| compound | space group | experimental value | method | calculated bandgap [eV] |
|---|---|---|---|---|
| Pb(OH)I | Pnma | - | HSE06 | 3.68 |
| KCuHfS3 | Cmcm | optical gap 1.7 eV (roughly, at an unstated temperature, by diffuse reflectance, on a powder) | r²SCAN | 0.98 |
| monoclinic NaGaGe₂O₆ | #15 | - | HSE06 | 4.80 |
| hexagonal TlScS₂ | #194 | band gap 1.51 eV (optical) | HSE06 | 1.43 |